In experiments on NiAl (Pm-3m), the volume is 11.96 Å³/atom (diffraction).
Q: What does r²SCAN give for B2 NiAl (Pm-3m)?
A: The average volume per atom is 12 A^3/atom.